First-principles data

monoclinic CoPt3Si4 (Pm), +1.5% (001) biaxial strain by PET-OMat-S (machine-learned potential) → V/N 14.6 Å³/atom
rhombohedral MgO2Zn (R-3m), under +2.4% shear between [11-20] and [1-100] by PBEsol → computed direct band gap 2.064 eV; vs experimental value: MgO2Zn (alloy, P63mc): band gap = 4.5 eV (film)
rhombohedral Al2BiP (R3m), +1.5% (11-20) biaxial strain by AM05 → computed band gap Eg 0.00 eV
cubic Au2Pb (Fd-3m), -1.6% (001) biaxial strain by EAM (force field) → V/N 20.9 Å³/atom; vs experimental value: unstrained Au2Pb (Fd-3m): volume = 20.75 Å³/atom (diffraction)
Al3BSb2As2 (Pmm2) by HSE06 → computed direct band gap 0.594 eV
trigonal S3SeW2 (P3m1) by PBE+D3(BJ) (remark: without LO-TO splitting) → ω_max(Γ) 430 cm⁻¹
InGaAl2N4 (P3m1), +2% biaxial strain in the (0001) plane, other dimensions held by HSEsol → computed direct band gap 2.221 eV
Ba2SrSn3O9 (P4/mmm) by rigid-ion Morse (force field) → V/N 13.8 Å³/atom
rock-salt SnP (Fm-3m) by PET-MAD-S 1.6 (machine-learned potential) → shear modulus (VRH average) 40.62 GPa, isotropic Young's modulus in the Voigt–Reuss–Hill (VRH) scheme 102.7 GPa, total-energy difference E − E_P-3m1 11.13 meV per atom, Hill-averaged Poisson ratio 0.264, vL (polycrystal) 4.667 km/s, transverse acoustic velocity vT in polycrystalline form 2.643 km/s
YPb3 (Pm-3m) by vdW-DF-cx (remark: doubtful) → density of electronic states g(E) within roughly 0.2 eV on either side of the Fermi level 0.544 states/eV per atom, mean carrier speed at the Fermi energy 6.025 10⁵ m/s
AuCu3-type LaTl3 by LDA → V/N 27.0 Å³/atom
trigonal CHfMoN (P3m1), +1.5% (0001) biaxial strain by WC → V/N 11.1 Å³/atom